DFT results

crystal & symmetry & case & functional & remark & result & observed \\
\hline
Ca$_3$PH$_3$ & Pm$\bar{3}$m & - & PBEsol & - & electron band mass 0.66 m0 & - \\
ordered W$_{0.5}$Mo$_{0.5}$SSe & P$\bar{6}$m2 & under uniaxial strain of -0.5% in the [1$\bar{1}$00] direction & LDA & - & calculated electronic band gap 0.6 eV & W0.5Mo0.5SSe (alloy, P63/mmc): optical gap 1.74 eV (nanostructure, UV-Vis absorbance) \\
ZnY & Pm$\bar{3}$m & cell parameters taken from YCu & PET-OMat-S (machine-learned potential) & - & Hill-averaged shear modulus G$_H$ 38.38 GPa; polycrystalline Young's modulus (Hill) 99.40 GPa; elastic stiffness c11 114.4 GPa; elastic stiffness c12 64.14 GPa; elastic stiffness c44 51.00 GPa; ν (Hill average) 0.295 & unstrained ZnY (Pm-3m): C11 99.7 GPa (single crystal, single-crystal measurement), C12 46.5 GPa (single crystal, single-crystal measurement), C44 47.3 GPa (single crystal, single-crystal measurement) \\
B1 lead telluride & - & uniaxial [001] strain of +2.4%, laterally clamped & r2SCAN & without LO-TO splitting & ω$_{max}$(Γ) 28 cm⁻¹ & unstrained PbTe (rocksalt, Fm-3m): highest zone-centre phonon 31.46 cm⁻¹ (296 K, inelastic neutron scattering) \\
WNbSi2 & Pmc21 & - & MACE-MPA-0 (machine-learned potential) & - & frequency of the lowest Γ-point optical mode (negative values denote imaginary frequencies) 34.69 cm⁻¹ & - \\
NbMoCo6 & P4/mmm & - & PBE & - & mass density 9.548 g/cm^3; average nearest-neighbor distance 2.531 angstrom; lattice parameter a 3.613 angstrom; cell parameter along the c axis 7.228 angstrom; mean distance between the niobium site and the 12 closest atoms 2.577 angstrom & - \\
NiAs-type molybdenum mononitride & P6$_3$/mmc & under uniaxial strain of +3% in the [1$\bar{1}$00] direction & PBE & - & D(E) averaged from about 0.2 eV below to about 0.2 eV above E$_F$ 0.490 states/eV per atom; average Fermi velocity 6.591 10⁵ m/s; energy relative to the unstrained structure 11.99 meV/atom; axial stress under uniaxial loading (tensile positive) 13.07 GPa & - \\
ordered Ta$_{0.25}$Nb$_{0.75}$Se$_2$ & P2/m & - & SevenNet-l3i5 (machine-learned potential) & - & Hill-averaged shear modulus G$_H$ 42.79 GPa; polycrystalline Young's modulus (Hill) 107.6 GPa & - \\
Mn$_3$PbFe$_4$O$_{12}$ & Immm & - & PBE+U & - & lattice parameter a 7.557 angstrom; lattice constant b 7.560 angstrom; cell parameter along the c axis 7.584 angstrom & - \\
Ba$_3$GeS$_4$ & Pm$\bar{3}$m & - & MACE-MPA-0 (machine-learned potential) & without LO-TO splitting & ω$_{max}$(Γ) 188 cm⁻¹ & - \\
Mn2PBr & P3m1 & - & rev-vdW-DF2 & - & calculated electronic band gap 0.0 eV & - \\
SiGe & R-3m & +1.5% uniaxial strain along [0001] & HSE06@PBE & - & calculated electronic band gap 0.9 eV & Si0.5Ge0.5 (alloy, amorphous): optical gap 1.45 eV (film, hydrogenated a-Si,Ge:H, about 50 at.% Ge, glow discharge, Tauc plot) \\
ordered In$_{0.5}$GaAl$_{0.5}$S$_3$ & R3 & - & HSE06@PBE & - & calculated smallest valence-to-conduction band gap at the same k-point 2.210 eV & - \\
paraelectric lithium niobate & R$\bar{3}$c & - & HSE06@PBE & - & calculated electronic band gap 4.5 eV & LiNbO3 (R3c): optical gap 3.8 eV (single crystal, onset of fundamental absorption, approximate) \\
Na$_{3}$ScF$_{2}$I$_{4}$ & I4/mmm & - & PET-MAD-S 1.6 (machine-learned potential) & - & mean atomic volume 43 Å^3/atom & - \\
barium titanate (BaTiO$_3$) & Pm$\bar{3}$m & cell parameters taken from SrTiO$_3$ & PBE0 & - & calculated smallest valence-to-conduction band gap at the same k-point 4.028 eV & unstrained BaTiO3 (Pm-3m): band gap 3.41 eV (thermal gap from high-temperature equilibrium conductivity (above 600 C), conductivity minimum vs PO2) \\
ordered In$_{0.5}$Al$_{0.5}$N & P3m1 & +3.6% shear, axes [1$\bar{1}$00] and [0001] & PBE & doubtful: the gap is so narrow that the bands may be inverted & electron band mass 0.12 m0 & - \\
NaLaZr2O6 & P4/mmm & - & r2SCAN & - & formation enthalpy -3.5 eV/atom & - \\
HfSn$_2$SiO$_8$ & C2 & cell parameters taken from Sn$_2$GeSiO$_8$ & PBEsol & - & calculated smallest valence-to-conduction band gap at the same k-point 2.941 eV & - \\
InGaAl2S5O & P1 & - & r2SCAN & doubtful & hole effective mass (harmonic mean over directions) 1.071 m0 & - \\
InScLuN$_3$ & Imm2 & - & LDA & doubtful: it includes the strain energy of another functional's geometry & formation enthalpy -1.4 eV/atom & - \\
O3-lithium cobalt oxide & - & -1% (11$\bar{2}$0) biaxial strain & PBEsol & - & mean atomic volume 8 Å^3/atom & unstrained LiCoO2 (R-3m): volume 8.04 Å³/atom (298 K, diffraction) \\
wurtzite mercury sulfide & - & - & PET-OMAD-S (machine-learned potential) & doubtful: it includes the strain energy of another functional's geometry & formation enthalpy -0.2 eV/atom & HgS (P3121): formation enthalpy -58.2 kJ/mol (298 K, red form) \\
SnCr$_3$N & R$\bar{3}$m & -3% (11$\bar{2}$0) biaxial strain, out-of-plane dimension fixed & CHGNet 0.3.0 (machine-learned potential) & - & energy relative to the unstrained structure 23.21 meV/atom; direction-averaged in-plane stress σ$_{ip}$ (positive for tension) -12.85 GPa & - \\